DFT results

Within DFT-PBEsol, RbGaHf2O6 in P4/mmm (at 2.5 GPa) is found to have a volume of 14.1 Å3/atom.
MgGa2SnN4 in Pmm2 (-2.4% uniaxial strain along [010]) was studied in DFT-HSE06, where its maximum first-shell bond length around gallium equals 2.042 angstrom and its mean ε_trans equals 0.610 %.
Y2Pt4In3 in P-3m1 was studied in r2SCAN+rVV10 (remark: doubtful: it includes the strain energy of another functional's geometry), where its enthalpy of formation equals -0.87 eV/atom.
Ag3Sn2Sb in P4/mmm, tetragonal (on the lattice of Cu3Sn2Sb) was studied in DFT (LDA) (remark: doubtful), where its N(E) within ~0.2 eV of EF equals 0.355 states/eV per atom.
TiTa3B4 in Pmm2 (+2.4% uniaxial strain along [001]) was studied in DFT-r2SCAN, where its unit-cell parameter a equals 3.112 angstrom, its unit-cell edge length b equals 3.254 angstrom, its cell length c equals 8.871 angstrom, its mass density equals 11.72 g/cm³, its average distance from each atom to its closest neighbor equals 2.119 angstrom and its distance from tantalum to the closest atom in its first coordination shell equals 2.387 angstrom.
Within LAK, RbIBr6 in R-3m (remark: doubtful: it relaxed to a cell whose proportions differ from the given one's by over 8%) is found to have an onset energy of strong light absorption (abs. coeff. 10/μm) of 1.379 eV, a reflectivity R(λ = 589 nm) of 45.63 %, a refractive index at 589 nm of 2.367, a k (589 nm) of 2.465, a refractive index at 193 nm of 1.816 and a k (193 nm) of 0.423.
CAuClSe in Cmcm, orthorhombic (-1% biaxial strain in the (010) plane) was studied in rVV10, where its volume equals 25.5 Å3/atom.
Within LAK, 3R-MoSe2 is found to have a hole effective mass (harmonic mean over directions) of 0.946 mₑ. As measured, MoSe2 (phase not stated) has a hole mass of 0.67 m_e (monolayer, spin-resolved, lighter of two spin-split valence bands).
Within DFT-PBEsol, hexagonal PtSn is found to have a volume of 20.0 Å3/atom. As measured, it has a volume of 19.78 Å³/atom (diffraction).
Within SevenNet-l3i5 (machine-learned potential), TiRh2Al5 in Cm, monoclinic is found to have a GH of 37.71 GPa, an aggregate Young's modulus Y (VRH) of 102.5 GPa, a Hill-averaged Poisson ratio of 0.360, a speed of sound (longitudinal, polycrystalline) of 5.639 km/s, a transverse wave speed cT in a polycrystalline solid of 2.640 km/s and a Debye temperature from elastic constants of 359.6 K.
Within DFT-PBEsol, NiRu in Pm-3m is found to have a N(E) within ~0.2 eV of EF of 1.155 states/eV per atom and an average electron speed at the Fermi level of 4.197 10⁵ m/s.
Hf2CrAg in P4/mmm, tetragonal was studied in WC (remark: doubtful: it includes the strain energy of another functional's geometry), where its enthalpy of formation equals 0.00 eV/atom.
Within DFT-r2SCAN, KLiSn4Cl10 in I422, tetragonal (at 3 GPa) is found to have a unit-cell parameter a of 7.578 angstrom, a cell length c of 13.24 angstrom, a mass density of 3.823 g/cm³, an average distance from each atom to its closest neighbor of 2.709 angstrom, a distance from chlorine to the closest atom in its first coordination shell of 2.632 angstrom and a maximum first-shell bond length around chlorine of 3.556 angstrom.
CeSi in Pnma, orthorhombic (+0.8% uniaxial strain along [010]) was studied in DFT-PBEsol, where its unit-cell parameter a equals 8.069 angstrom, its unit-cell edge length b equals 3.865 angstrom, its cell length c equals 5.730 angstrom, its mass density equals 6.252 g/cm³, its average distance from each atom to its closest neighbor equals 2.727 angstrom and its distance from cerium to the closest atom in its first coordination shell equals 2.994 angstrom. In experiments on CeSi (Pnma), a = 8.3, b = 3.955, c = 5.952 Å (diffraction, on the paper's own axes). In experiments on unstrained CeSi (Pnma), the density is 5.67 g/cm³ (X-ray density).
Ag3GeF7 in R3m, rhombohedral (on the lattice of Ag3TiF7) was studied in DFT (LDA) (remark: doubtful), where its hole effective mass (harmonic mean over directions) equals 3.013 mₑ.
Within N12, CaZrN2 in Imma (remark: doubtful: it includes the strain energy of another functional's geometry) is found to have a relative energy vs. R-3m ordering of 126.4 meV per atom.
Mg3YTe4 in Cmmm, orthorhombic (+3% biaxial strain in the (001) plane) was studied in DFT (LDA), where its N(E) within ~0.2 eV of EF equals 0.363 states/eV per atom, its E_strained − E_unstrained equals 13.78 meV per atom and its mean in-plane stress σ∥ (positive = tensile) equals 2.740 GPa.
Within DFT-r2SCAN, K5AgO2Te in P4/mmm, tetragonal is found to have an enthalpy of formation of -1.17 eV/atom.
Sn2Ge2SSe3 in Cmmm, orthorhombic was studied in PET-OMat-S (machine-learned potential), where its volume equals 24.7 Å3/atom.
Lu2S2Te in Immm, orthorhombic was studied in DFT-r2SCAN, where its hole effective mass (harmonic mean over directions) equals 0.332 mₑ.
Cd5Hg2Te7 in R3m, rhombohedral was studied in EV93, where its calculated minimum direct energy gap equals 0.556 eV.
BaCu2S2 in I4/mmm (-0.75% uniaxial strain along [110]) was studied in DFT-r2SCAN, where its unit-cell parameter a equals 3.881 angstrom, its cell length c equals 12.65 angstrom, its mass density equals 5.726 g/cm³, its average distance from each atom to its closest neighbor equals 2.561 angstrom, its distance from barium to the closest atom in its first coordination shell equals 3.253 angstrom and its maximum first-shell bond length around barium equals 3.279 angstrom. Measurements on unstrained BaCu2S2 (I4/mmm) find a = 3.91 Å.
Within DFT-PBEsol, chalcopyrite CuInTe2 (-2.25% uniaxial strain along [001]) is found to have a volume of 29.4 Å3/atom. Experimentally, unstrained CuInTe2 (I-42d) has a volume of 29.33 Å³/atom (diffraction).
WCo2 in Fd-3m, cubic (no spin) was studied in LDA (VWN) (remark: doubtful: it includes the strain energy of another functional's geometry), where its total energy with respect to the ferromagnetically initialised solution equals -0.13 meV per Co atom.